When AgCuBi2S2Te2 [C2] is calculated with GGA-PBEsol, the formation energy is -0.1 eV per atom.

When the zinc yttrium gallium silicide Zn2Y6Ga3Si [I4mm] is calculated with GGA-PBEsol, the elastic constant C33 is 103.2 GPa, the elastic constant C44 is 54.30 GPa, the Poisson's ratio (Hill average) is 0.280, the longitudinal speed of sound in a polycrystal is 4.593 km/s, the transverse speed of sound in a polycrystal is 2.537 km/s and the elastic Debye temperature is 302.1 K.

When the barium palladium aluminum silicide BaPdAlSi2 [I4mm] is calculated with HSE06, the bulk modulus is 76 GPa.

When GaIn3Te2Se2 [Cm] is calculated with rVV10, the shear modulus (Hill average) is 11.99 GPa, the Young's modulus (Hill average) is 30.86 GPa and the Poisson's ratio (Hill average) is 0.286.

When ScHf2Zr2 [C2/m] is calculated with HSE06, the formation energy is 0.1 eV per atom.

When Tl2Li2STe3 [C2] (ε_biax = +1% in the (001) plane) is calculated with HSE06, the longest distance from Tl to its first shell of neighbours is 2.855 Å and the strain normal to the (001) plane is -1.004 %.

When GaInBP3 [P3m1] (+1% biaxial strain in (0001), no Poisson relaxation) is calculated with HSE06, the calculated smallest direct gap is 0.849 eV, the energy relative to the unstrained cell is 2.272 meV/atom and the mean in-plane stress, positive in tension is 1.939 GPa.

We ran HSE06 on BaSbO3 [R-3] (remark: without LO-TO splitting) and found that its highest zone-center phonon frequency is 646 cm⁻¹. As measured, BaSbO3 (breathing-distorted cubic perovskite, Fm-3m) has a highest zone-centre phonon of 672 cm⁻¹ (powder, Raman scattering).

When B5PAsSb3 [R3m] (ε_biax = +0.75% in the (10-10) plane) is calculated with r²SCAN, the lowest optical phonon at the zone centre (negative if imaginary) is 72.13 cm⁻¹.

When the barium molybdenum oxide Ba3MoO6 [C2/m] (+2% biaxial strain in (010), no Poisson relaxation) is calculated with GGA-PBEsol, the lowest optical phonon at the zone centre (negative if imaginary) is 60.04 cm⁻¹, the mean electronic relative permittivity is 4.869 and the long-wavelength refractive index (mean over directions) is 2.207.

When the tin carbide Sn7C [Pmm2] (uniaxially strained by -0.75% along [001]) is calculated with MVS, the calculated band gap is 0.0 eV.

We ran CHGNet 0.3.0 (machine-learned potential) on Al2In2PAs3 [C2/m] (+3.6% biaxial strain in the (001) plane) (remark: without LO-TO splitting) and found that its highest zone-center phonon frequency is 254 cm⁻¹.

When the barium zinc antimonide BaZn2Sb [P4mm] is calculated with HISS, the density of states within about 0.2 eV of the Fermi level is 0.449 states/eV per atom and the mean Fermi velocity is 4.648 10⁵ m/s.

When AgAlS2 [P-4m2] is calculated with r2SCAN+D3(BJ)-ATM, the calculated smallest direct gap is 2.130 eV. When AgAlS2 (I-42d) is measured, the band gap is 3.13 eV (single crystal, room-temperature gap).

We ran AM05 on In2B5N4As3 [Cm] (remark: doubtful: it includes the strain energy of another functional's geometry) and found that its formation energy is -0.2 eV per atom.

When the magnesium cadmium sulfide Mg2Cd3S5 [Imm2] is calculated with GGA-PBEsol, the volume is 24 Å³ per atom.

When the potassium cadmium tin sulfide K2CdSnS4 [I-42m] is calculated with GGA-PBEsol, the lowest optical phonon at the zone centre (negative if imaginary) is 66.81 cm⁻¹, the mean electronic relative permittivity is 5.138, the long-wavelength refractive index (mean over directions) is 2.267 and the birefringence (extraordinary less ordinary index) is 0.311.

We ran GGA-PBEsol on OsRbCsO2F4 [Cm] (ε_biax = +1.5% in the (001) plane) and found that its energy relative to the unstrained cell is 1.193 meV/atom and its mean in-plane stress, positive in tension is 0.711 GPa.

We ran LDA on BiAsSeTe2 [P2/m] and found that its volume is 29 Å³ per atom.

We ran HLE16 on the scandium indium hafnium selenide Sc3In3HfSe8 [R-3m] (remark: doubtful) and found that its mean electron effective mass is 0.84 electron masses.

When In2BaSe2Te2 [Cccm] is calculated with DD-RSH-CAM, the calculated band gap is 2.7 eV.

When the calcium tin sulfide CaSnS2 [P4/mmm] (ε_biax = +3% in the (001) plane) is calculated with SevenNet-0 (machine-learned potential), the volume is 25 Å³ per atom.

When TiAu3 [Fmmm] is calculated with PBEsol+SOC, the density of states within about 0.4 eV of the Fermi level is 0.715 states/eV per atom.

We ran HSE12s on the Hf-W-Au compound Hf2WAu [P4/mmm] and found that its lowest optical phonon at the zone centre (negative if imaginary) is 88.67 cm⁻¹.

We ran GGA-PBEsol on the scandium gallium oxide ScGaO3 [R32] and found that its elastic constant C33 is 289.2 GPa, its elastic constant C44 is 78.23 GPa, its Poisson's ratio (Hill average) is 0.316, its longitudinal speed of sound in a polycrystal is 7.844 km/s, its transverse speed of sound in a polycrystal is 4.065 km/s and its elastic Debye temperature is 616.1 K.

We ran HSE06 on RhPt2Al2 [P-3m1] and found that its formation energy is -1.1 eV per atom.

When Mo2W3N5 [P-6m2] is calculated with PET-MAD-S 1.6 (machine-learned potential), the lowest optical phonon at the zone centre (negative if imaginary) is 48.15 cm⁻¹.

We ran evGW0@r2SCAN on SnSSe [P21/m] and found that its calculated smallest direct gap is 1.926 eV.

When the Sr-Ni compound SrNi [P63/mmc] is calculated with SevenNet-0 (machine-learned potential), the shear modulus (Hill average) is 14.58 GPa, the Young's modulus (Hill average) is 39.17 GPa, the elastic constant C11 is 55.53 GPa, the elastic constant C12 is 29.40 GPa, the elastic constant C13 is 34.07 GPa and the elastic constant C33 is 74.39 GPa.

We ran MACE-MPA-0 (machine-learned potential) on Lu2CuAl3 [P3m1] and found that its elastic constant C44 is 58.37 GPa, its Poisson's ratio (Hill average) is 0.225, its longitudinal speed of sound in a polycrystal is 4.673 km/s, its transverse speed of sound in a polycrystal is 2.784 km/s and its elastic Debye temperature is 342.3 K.

We ran r²SCAN on the yttrium zirconium nitride Y2ZrN3 [I4/mmm] and found that its volume is 14 Å³ per atom.

We ran r²SCAN on Zn5SSe4 [I-4m2] and found that its lowest optical phonon at the zone centre (negative if imaginary) is 55.37 cm⁻¹, its mean lattice thermal conductivity at 300 K is 14.47 W/(m K), its lattice thermal conductivity across the c axis at 300 K is 15.97 W/(m K) and its mean lattice thermal conductivity at 300 K with a single isotope of each element is 15.11 W/(m K).